Calculated properties

monoclinic Sn2CaK2S4 (C2/m), (100)-plane biaxial strain: +1.2% | DFT-r2SCAN | energy relative to the unstrained cell: 0.824 meV/atom | mean in-plane stress, positive in tension: 0.358 GPa
tetragonal In3NaP2Te2 (P-4m2) | r2SCAN+rVV10 | volume: 31 Å³ per atom
orthorhombic In2Cd2Zn3S8 (F222) | DFT-PBEsol | calculated band gap: 1.3 eV
rock-salt TiN (Fm-3m) | DFT (LDA) | volume: 9 Å³ per atom; vs lab value: volume 9.49 Å³/atom (diffraction)